Calculated properties

Calculations on Ba3CaHf2O8 (space group P-3m1) (on the lattice of Ba3CaGe2O8) with HLE17 yield a calculated band gap of 5.2 eV.
Calculations on AgAlTe2 (space group Amm2) with SOGGA yield a calculated band gap of 0.0 eV. In experiments on AgAlTe2 (I-42d), the band gap is 2.27 eV (300 K, room-temperature measurement quoted from Tell et al.).